Calculated properties

Compound & Space group & System & Theory & Remark & Result & measured \\
\hline
Cs$_2$AgBiBr$_6$ double perovskite & - & under biaxial strain of +1.5% in the (001) plane & HSE06 & - & calculated lowest direct band-gap energy E$_{dir}$ 3.251 eV; elastic strain energy 1.494 meV/atom; average in-plane normal stress (+ tensile, − compressive) 0.427 GPa & Cs2AgBiBr6 (Fm-3m): smallest direct gap = 2.5 eV (film, optical absorption) \\
K$_2$HfCl$_2$I$_4$ & C2/m, No. 12 & - & GW (G0W0 from PBEsol) & - & calculated lowest direct band-gap energy E$_{dir}$ 4.069 eV & - \\
Ca$_2$InSbO$_6$ & C2/m, No. 12 & biaxially strained by +1.6% in the (100) plane, cell otherwise fixed & RS-DDH & - & calculated lowest direct band-gap energy E$_{dir}$ 4.474 eV & unstrained Ca2InSbO6 (P21/c): band gap = 4.5 eV (powder, diffuse reflectance) \\
BeHgS2 & P-4m2 & -2.25% uniaxial strain along [001], other dimensions held & r2SCAN & - & calculated lowest direct band-gap energy E$_{dir}$ 1.591 eV & - \\
SrPbSe2 & R-3m & - & HSE06 & - & calculated lowest direct band-gap energy E$_{dir}$ 2.134 eV & - \\
chalcopyrite ZnSiP$_2$ & I-42d, No. 122 & - & HSE06 & - & calculated lowest direct band-gap energy E$_{dir}$ 2.019 eV & smallest direct gap = 2.96 eV (298 K) \\
AlBP$_2$ & P3m1, No. 156 & at p = 2.5 GPa & HSE06 & - & calculated lowest direct band-gap energy E$_{dir}$ 2.220 eV & - \\
HfAuAl & F-43m, No. 216 & biaxially strained by +1% in the (001) plane, cell otherwise fixed & DD-r2SCANH & - & calculated lowest direct band-gap energy E$_{dir}$ 1.130 eV & - \\
Pb$_5$ZnS$_6$ & P-3m1, No. 164 & - & PBEsol & doubtful: the gap is so narrow that the bands may be crossed or inverted & calculated lowest direct band-gap energy E$_{dir}$ 0.340 eV & - \\
Li$_4$NI & R-3m, No. 166 & - & DD-RSH-CAM & - & calculated lowest direct band-gap energy E$_{dir}$ 3.433 eV & - \\
RbCdSbBr3Cl3 & #1 & ε = +1.6% along [100], all other strain components zero & HSE06 & - & calculated lowest direct band-gap energy E$_{dir}$ 3.982 eV & - \\
InGa5Sb6 & P3m1 & - & HSE06 & - & calculated lowest direct band-gap energy E$_{dir}$ 0.438 eV; hole effective mass m$_h$* harmonically averaged over directions 0.086 m₀ & - \\
CdSiP2 & I-42d & - & LDA & - & calculated lowest direct band-gap energy E$_{dir}$ 1.217 eV & smallest direct gap = 2.71 eV (300 K, reflectance spectra) \\
BN & Fmm2, No. 42 & at p = 1.5 GPa & evGW0@r2SCAN & - & calculated lowest direct band-gap energy E$_{dir}$ 6.636 eV & BN (hexagonal (layered), P63/mmc): smallest direct gap = 6.42 eV (film, 300 K, photocurrent excitation spectroscopy) \\
WTe$_2$ & R3m, No. 160 & - & HSE06 & - & calculated lowest direct band-gap energy E$_{dir}$ 1.466 eV & - \\
CdGeTeO$_6$ & P312, No. 149 & - & PBEsol & - & calculated lowest direct band-gap energy E$_{dir}$ 2.268 eV & - \\
SrMgNI & P63mc & - & r2SCAN & - & calculated lowest direct band-gap energy E$_{dir}$ 2.181 eV & - \\
NaLi$_2$BiI$_6$ & R3, No. 146 & under biaxial strain of +1.5% in the (0001) plane & PBEsol & - & calculated lowest direct band-gap energy E$_{dir}$ 2.623 eV & - \\
SnSi$_6$C$_7$ & I-4m2, No. 119 & - & PBEsol & - & calculated lowest direct band-gap energy E$_{dir}$ 0.977 eV & - \\
NaAlSe2S & Cm & - & rSCAN & - & calculated lowest direct band-gap energy E$_{dir}$ 0.592 eV & - \\
β-cristobalite SiO$_2$ & I-42d, No. 122 & - & r2SCAN0 & - & calculated lowest direct band-gap energy E$_{dir}$ 8.663 eV & SiO2 (P42/mnm): optical gap = 8.75 eV (single crystal, 290 K, optical absorption threshold) \\
NaHgBiBr3Cl3 & P1 & - & HSE06 & - & calculated lowest direct band-gap energy E$_{dir}$ 4.167 eV & - \\
HgZn$_3$Se$_2$Te$_2$ & R3m, No. 160 & +1% uniaxial strain parallel to [1-100] & r2SCAN+D3(BJ) & doubtful: the gap is so narrow that the bands may be crossed or inverted & calculated lowest direct band-gap energy E$_{dir}$ 0.038 eV & - \\
CdHgZn$_2$Se$_4$ & Cm, No. 8 & - & B1WC & - & calculated lowest direct band-gap energy E$_{dir}$ 1.207 eV & - \\